Formula  Symmetry  Case  expt.  Functional  Remark  Result
Ba2SrAl2As4  C2/m  -  -  DFT (PBEsol)  -  cell length a 16.17 Å; unit-cell edge length b 4.165 Å; unit-cell edge length c 7.812 Å; density 4.825 g/cc; average distance from each atom to its closest neighbor 2.711 Å; lattice parameter β (conventional cell) 110.5 °
CdI2-type NiO2  -  ε_[0001] = +1.5%, uniaxial  -  HSE06+D3  -  cell length a 2.759 Å; density 4.904 g/cc; average distance from each atom to its closest neighbor 1.846 Å; shortest O nearest-neighbour distance 1.846 Å; longest O–neighbour distance in the first coordination sphere 1.846 Å
Heusler TiCo2Al  Fm-3m  -  a = 5.846 Å (L21 Heusler, polycrystal, X-ray Debye-Scherrer)  DFT (PBEsol)  -  cell length a 5.759 Å; density 6.700 g/cc; average distance from each atom to its closest neighbor 2.494 Å; shortest Ti nearest-neighbour distance 2.494 Å; longest Ti–neighbour distance in the first coordination sphere 2.494 Å
MnAgCu2  R-3m  at 15 GPa  -  r2SCAN meta-GGA  -  cell length a 4.144 Å; unit-cell edge length c 10.18 Å; density 9.538 g/cc; average distance from each atom to its closest neighbor 2.537 Å; shortest Mn nearest-neighbour distance 2.536 Å; longest Mn–neighbour distance in the first coordination sphere 2.551 Å
PNO2F6  C2/m  at 1 GPa  -  HSE06+D3  -  cell length a 8.574 Å; unit-cell edge length b 5.611 Å; unit-cell edge length c 4.840 Å; density 2.724 g/cc; average distance from each atom to its closest neighbor 1.464 Å; shortest O nearest-neighbour distance 1.122 Å
GeH3BCl5PSi  P21/m  at 1 GPa  -  r²SCAN+D3(BJ)  -  cell length a 7.943 Å; unit-cell edge length b 6.605 Å; unit-cell edge length c 9.888 Å; density 2.082 g/cc; average distance from each atom to its closest neighbor 1.772 Å; mean first-shell distance at the P site 1.827 Å
Ca3SeO6  R-3  -  -  r2SCAN meta-GGA  -  cell length a 5.658 Å; unit-cell edge length c 13.27 Å; density 3.999 g/cc; average distance from each atom to its closest neighbor 1.962 Å
NbRu5Al4  P4/mmm  at 3 GPa  -  r2SCAN meta-GGA  -  cell length a 3.032 Å; unit-cell edge length c 14.88 Å; density 8.576 g/cc; average distance from each atom to its closest neighbor 2.594 Å; shortest Al nearest-neighbour distance 2.554 Å; longest Al–neighbour distance in the first coordination sphere 3.113 Å
Cd2Y3  P4/mmm  at 6 GPa  -  r2SCAN meta-GGA  -  cell length a 3.599 Å; unit-cell edge length c 19.49 Å; density 6.469 g/cc; average distance from each atom to its closest neighbor 3.172 Å; average distance from the Cd site to its 8 nearest neighbors 3.145 Å
RhLi7  Fm-3m  -  -  r2SCAN meta-GGA  -  cell length a 7.924 Å; density 2.022 g/cc; average distance from each atom to its closest neighbor 2.801 Å; shortest Li nearest-neighbour distance 2.801 Å; longest Li–neighbour distance in the first coordination sphere 2.801 Å
Fe2CoPtNi2  P4mm  -  -  DFT (PBEsol)  -  cell length a 2.569 Å; unit-cell edge length c 10.56 Å; density 11.51 g/cc; average distance from each atom to its closest neighbor 2.496 Å
Ti4NbW3Cu4  P-1  -  -  r2SCAN meta-GGA  -  cell length a 6.327 Å; unit-cell edge length b 6.329 Å; unit-cell edge length c 9.405 Å; density 10.20 g/cc; average distance from each atom to its closest neighbor 2.638 Å; shortest Nb nearest-neighbour distance 2.719 Å
In3Al3As4Sb2  Cm  -  -  r2SCAN meta-GGA  -  cell length a 15.86 Å; unit-cell edge length b 4.259 Å; unit-cell edge length c 10.22 Å; density 4.840 g/cc; average distance from each atom to its closest neighbor 2.555 Å; lattice parameter β (conventional cell) 105.8 °
C2N2S2Se  Pnma  -  a = 9.87, b = 13.03, c = 4.44 Å (diffraction, on the paper's own axes)  r²SCAN+D3(BJ)  -  cell length a 9.665 Å; unit-cell edge length b 12.91 Å; unit-cell edge length c 4.308 Å; density 2.410 g/cc; average distance from each atom to its closest neighbor 1.462 Å; shortest C nearest-neighbour distance 1.163 Å
beta-TeO2  Pbca  biaxially strained by -1.5% in the (001) plane  TeO2 (Pbca): a = 5.464, b = 5.607, c = 12.035 Å (diffraction, on the paper's own axes); unstrained TeO2 (tellurite, Pbca): density = 5.9 g/cm³ (specific gravity of mineral)  HSE06+D3  -  cell length a 5.385 Å; unit-cell edge length b 5.506 Å; unit-cell edge length c 12.50 Å; density 5.721 g/cc; average distance from each atom to its closest neighbor 1.894 Å; shortest Te nearest-neighbour distance 1.890 Å
BaAu2P4  Fddd  at 4 GPa  BaAu2P4 (Fddd): a = 6.517, b = 8.867, c = 21.844 Å (293 K, diffraction, on the paper's own axes)  HSE06 hybrid DFT  -  cell length a 6.461 Å; unit-cell edge length b 8.724 Å; unit-cell edge length c 21.19 Å; density 7.287 g/cc; average distance from each atom to its closest neighbor 2.385 Å; shortest P nearest-neighbour distance 2.184 Å
Ga4Al4TeSe7  P3m1  biaxially strained by +0.75% in the (0001) plane  -  r²SCAN+D3(BJ)  -  cell length a 3.817 Å; unit-cell edge length c 32.51 Å; density 4.321 g/cc; average distance from each atom to its closest neighbor 2.471 Å; shortest Ga nearest-neighbour distance 2.420 Å; longest Ga–neighbour distance in the first coordination sphere 2.594 Å
Mg2BeZn2Te5  I-4m2  -  -  HSE06 hybrid DFT  -  cell length a 4.323 Å; unit-cell edge length c 31.34 Å; density 4.686 g/cc; average distance from each atom to its closest neighbor 2.647 Å; shortest Be nearest-neighbour distance 2.521 Å; longest Be–neighbour distance in the first coordination sphere 2.521 Å
TaMoFe4  P-3m1  biaxially strained by +1.2% in the (0001) plane  -  DFT (PBEsol)  doubtful  cell length a 4.712 Å; unit-cell edge length c 7.627 Å; density 11.33 g/cc; average distance from each atom to its closest neighbor 2.448 Å; shortest Mo nearest-neighbour distance 2.697 Å; longest Mo–neighbour distance in the first coordination sphere 2.868 Å
Ge3SeTe2  P3m1  -  -  r²SCAN+rVV10  -  cell length a 4.093 Å; unit-cell edge length c 10.61 Å; density 5.957 g/cc; average distance from each atom to its closest neighbor 2.758 Å
SrCu2S4  I41/a  -  -  r2SCAN meta-GGA  doubtful: two programs disagree under PBEsol  cell length a 7.234 Å; unit-cell edge length c 11.21 Å
Ti4MoSi3  Cmmm  -  -  r2SCAN meta-GGA  -  cell length a 5.644 Å; unit-cell edge length b 11.64 Å; unit-cell edge length c 3.596 Å; density 5.226 g/cc; average distance from each atom to its closest neighbor 2.667 Å; shortest Si nearest-neighbour distance 2.646 Å
Mo3VS8  P-6m2  biaxially strained by +0.75% in the (0001) plane  -  rev-vdW-DF2  -  cell length a 3.190 Å; unit-cell edge length c 24.32 Å; density 4.613 g/cc; average distance from each atom to its closest neighbor 2.400 Å; shortest S nearest-neighbour distance 2.359 Å; longest S–neighbour distance in the first coordination sphere 2.414 Å
InGa3Tl4Se8  P3m1  biaxially strained by -0.5% in the (0001) plane  -  r²SCAN+D3(BJ)  -  cell length a 3.937 Å; unit-cell edge length c 33.30 Å; density 6.587 g/cc; average distance from each atom to its closest neighbor 2.599 Å; shortest In nearest-neighbour distance 2.620 Å; longest In–neighbour distance in the first coordination sphere 2.785 Å